Computed values

When C15 ZrV$_{2}$ is calculated with SCAN, the near-Fermi-level density of states (DOS, window half-width ≈ 0.2 eV) is 1.809 states/eV per atom.
We ran GLLB-SC on a sheet of ordered Sn$_{0.5}$Ge$_{0.5}$S$_{0.5}$Se$_{0.5}$ (uniaxial strain of +2% parallel to the shortest primitive vector, no Poisson relaxation) and found that its calculated energy gap is 1.8 eV.
We ran revPBE on LiVBr$_{4}$ (I4$_{1}$md) and found that its largest atomic spin magnetic moment is 1.874 μB.
We ran DFT (PBE) on ordered GaP$_{0.4}$As$_{0.4}$Sb$_{0.2}$ (I-4m2) and found that its atomic volume is 24 Å3/atom.
When SnNiPF (P4/mmm) is calculated with DFT (PBE), the longitudinal sound velocity v$_{l}$ (polycrystalline) is 4.282 km s⁻¹, the polycrystalline shear wave velocity is 2.232 km s⁻¹ and the Debye temperature from elastic constants is 286.8 K.
We ran DFT (PBE) on wurtzite Si$_{0.5}$Ge$_{0.5}$ (P6$_{3}$mc) and found that its atomic volume is 22 Å3/atom.
When WC-type tantalum nitride is calculated with DFT (LDA), the near-Fermi-level density of states (DOS, window half-width ≈ 0.2 eV) is 0.040 states/eV per atom.
We ran DFT (PBE) on olivine lithium manganese phosphate and found that its unit-cell parameter a is 10.54 angstrom, its cell length b is 6.152 angstrom, its c-axis length is 4.776 angstrom, its mass density is 3.366 g/cm3, its mean nearest-neighbour distance is 1.720 angstrom and its shortest distance between manganese and a neighbouring atom is 2.142 angstrom. When it is measured, a = 10.46, b = 6.1, c = 4.744 Å (diffraction, on the paper's own axes) and the density is 3.5 g/cm³ (lithiophilite).
When Sr3CrMnO7 (Aea2) is calculated with PBE+U, the formation energy from the elements is -2.7 eV per atom.
When antimony selenide (Sb$_{2}$Se$_{3}$) (C2/m) is calculated with r2SCAN+D3(BJ), the calculated energy gap is 0.8 eV. When Sb2Se3 (phase not stated) is measured, the band gap is 1.2 eV (direct, approximate).
We ran r2SCAN+rVV10 on a sheet of NbMoSe$_{2}$Te$_{2}$ (in-plane strain: -1.5%, biaxial) and found that its near-Fermi-level density of states (DOS, window half-width ≈ 0.2 eV) is 0.423 states/eV per atom.
We ran WC on fluorite PrO2 (Fm-3m) (at 4 GPa) and found that its near-Fermi-level density of states (DOS, window half-width ≈ 0.2 eV) is 2.421 states/eV per atom, its mean Fermi velocity ⟨v$_{F}$⟩ is 0.535 10⁵ m/s, its spin polarisation of the electronic states near the Fermi level is 100 % and its largest atomic spin magnetic moment is 1.151 μB. As measured, PrO2 (Fm-3m) at ambient pressure has an ordered moment of 0.6 μB (for Pr, low temperature, approximate value).
When VTiSi$_{2}$ (Cmmm) is calculated with PET-OMAD-S (machine-learned potential), the bulk modulus K is 152 GPa.
We ran DFT (PBEsol) on AgAu$_{2}$N (P4/mmm) (+0.5% (001) biaxial strain) and found that its lowest zone-center optical phonon frequency (negative if imaginary) is -25.62 1/cm.
When Pd$_{6}$GeSi$_{5}$ (P4mm) is calculated with revPBE, the calculated energy gap is 0.0 eV.
When Lu$_{3}$In$_{2}$N$_{5}$ (C2/m) is calculated with SevenNet-l3i5 (machine-learned potential) (remark: without LO-TO splitting), the maximum zone-center phonon frequency (no LO-TO splitting) is 545 1/cm.
When BaCaZr2O6 (Fm-3m) is calculated with MACE-MPA-0+D3(BJ) (machine-learned potential), the lowest zone-center optical phonon frequency (negative if imaginary) is -193.5 1/cm.
When ordered Hf$_{0.5}$Ti$_{0.5}$O$_{2}$ (I4$_{1}$md) (+2.25% (001) biaxial strain) is calculated with DFT (LDA), the atomic volume is 11 Å3/atom.
We ran MACE-MPA-0 (machine-learned potential) on ordered MgS$_{0.5}$Te$_{0.5}$ (P3m1) and found that its atomic volume is 29 Å3/atom.
We ran DFT (PBE) on L10 AuAg (P4/mmm) (remark: without LO-TO splitting) and found that its maximum zone-center phonon frequency (no LO-TO splitting) is 146 1/cm.
When GaAlNSb (Pmc2$_{1}$) is calculated with PET-OMat-S (machine-learned potential), the atomic volume is 19 Å3/atom.
When ordered ZnS$_{0.5}$Te$_{0.5}$ (R3m) is calculated with PBE+D3 (remark: doubtful: the gap is so narrow that the bands may be inverted), the effective mass of electrons is 0.10 mₑ.
When FeCoB2 (Amm2) is calculated with SevenNet-0 (machine-learned potential) (remark: without LO-TO splitting), the maximum zone-center phonon frequency (no LO-TO splitting) is 687 1/cm.
When ordered PdGe$_{0.25}$Si$_{0.75}$ (Pm) (-2% (010) biaxial strain) is calculated with DFT (r2SCAN), the unit-cell parameter a is 5.509 angstrom, the cell length b is 3.581 angstrom, the c-axis length is 6.049 angstrom, the mass density is 8.107 g/cm3, the mean nearest-neighbour distance is 2.430 angstrom and the shortest Pd–neighbor distance in the first coordination shell is 2.412 angstrom.